DFT results

When trigonal HfSiC2 (P3m1, No. 156) is calculated with GW (G0W0@PBE), the theoretical lowest direct band-gap energy E_dir is 1.633 eV.
When cubic HfSiO4 (F-43m, No. 216) is calculated with PBEsol+U, the theoretical lowest direct band-gap energy E_dir is 4.908 eV.
We ran HSE06 on GeSi3 (P-4m2) (-4.5% biaxial strain in the (001) plane, other dimensions held) and found that its theoretical lowest direct band-gap energy E_dir is 1.270 eV.
When a 2D sheet of GaS (+2.4% in-plane biaxial strain) is calculated with WC, the theoretical lowest direct band-gap energy E_dir is 1.820 eV.
We ran PBE on tetragonal Ba2TiSnO6 (P4/mmm, No. 123) and found that its theoretical lowest direct band-gap energy E_dir is 1.567 eV.
When monoclinic Pb5CdTe6 (C2/m, No. 12) (+4.5% axial strain in the [010] direction) is calculated with LAK, the theoretical lowest direct band-gap energy E_dir is 1.427 eV.
When alpha-Si3N4 is calculated with HSE06@PBE, the theoretical lowest direct band-gap energy E_dir is 6.193 eV. Measurements on it find an optical gap of 5.6 eV (powder, diffuse reflectance edge).
We ran rev-vdW-DF2 on cubic SrZrO3 (Pm-3m, No. 221) (at a pressure of 20 GPa) and found that its theoretical lowest direct band-gap energy E_dir is 3.638 eV.
When tetragonal SrPbTi2O6 (P4/mmm, No. 123) is calculated with HSE06, the theoretical lowest direct band-gap energy E_dir is 3.411 eV.
We ran HSE06@PBE on monoclinic InGa3O6 (Cm, No. 8) and found that its theoretical lowest direct band-gap energy E_dir is 2.886 eV. When In0.5Ga1.5O3 (alloy, monoclinic beta-Ga2O3 type (dominant), C2/m) is measured, the band gap is 4.55 eV (film).
We ran HSE06@PBE on orthorhombic LiGaAsCl (I2_12_12_1, No. 24) (at a pressure of 1.5 GPa) (remark: doubtful: the step to a band edge, which was taken from another method's bands, may not hold here) and found that its theoretical lowest direct band-gap energy E_dir is 1.819 eV.
We ran PBEsol on tetragonal Li2ClF (P4/mmm, No. 123) and found that its theoretical lowest direct band-gap energy E_dir is 6.383 eV.
When SnGeSiN4 (P21/m) (-3% biaxial strain in the (001) plane) is calculated with HSE06@PBE, the theoretical lowest direct band-gap energy E_dir is 3.335 eV.
When cubic LiH (Fm-3m, No. 225) (-1% axial strain in the [111] direction) is calculated with HSE06@PBE, the theoretical lowest direct band-gap energy E_dir is 3.979 eV.
When rhombohedral Zn2STe (R3m, No. 160) is calculated with PBE0@PBE, the theoretical lowest direct band-gap energy E_dir is 1.869 eV.
When triclinic Hf2ZrSnO8 (P1, No. 1) is calculated with HSE06@PBE, the theoretical lowest direct band-gap energy E_dir is 5.265 eV.
We ran HSE06@PBE on La3CI5 (P-1) and found that its theoretical lowest direct band-gap energy E_dir is 0.655 eV.
When elpasolite-type Cs2AgInF6 is calculated with HSE06, the theoretical lowest direct band-gap energy E_dir is 4.107 eV.
When orthorhombic Pb2CdAs2 (Cmc2_1, No. 36) is calculated with PBEsol, the theoretical lowest direct band-gap energy E_dir is 0.529 eV.
When trigonal Zn2SSe (P3m1, No. 156) is calculated with HSE06, the theoretical lowest direct band-gap energy E_dir is 2.733 eV.
When a 2D sheet of Ge2CO2 is calculated with PBE0@PBE, the theoretical lowest direct band-gap energy E_dir is 3.881 eV.
We ran LDA on monoclinic Ga8Te3Se3S2 (Pm, No. 6) and found that its theoretical lowest direct band-gap energy E_dir is 0.359 eV.
We ran GLLB-SC on Sc2Ge2Se5 (P-3m1) and found that its theoretical lowest direct band-gap energy E_dir is 1.315 eV.
We ran r2SCAN on AlBN2 (Pmmn) and found that its theoretical lowest direct band-gap energy E_dir is 4.236 eV.